Simulation summary

| compound | symmetry | system | functional | remark | result | observed |
|---|---|---|---|---|---|---|
| Cu1 Te2 Ti6 | P-62m | - | PET-OMAD-S (machine-learned potential) | - | lowest optical phonon at the zone centre (negative if imaginary) 105.2 cm⁻¹ | - |
| Au3 Ge1 | Pm-3m | - | r2SCAN+D3(BJ)+SOC | - | density of states within about 0.2 eV of the Fermi level 0.305 states/eV per atom | - |
| ordered In₀.₂₅Ga₀.₅Al₀.₂₅P | R3m | - | r²SCAN | doubtful | lattice thermal conductivity along the c axis at 300 K 21.30 W/(m K) | - |
| MnP-type WP | - | -1% [100] uniaxial strain | r2SCAN+SOC | - | volume 14.5 Å³/atom | unstrained WP (Pnma): volume = 14.39 Å³/atom (diffraction) |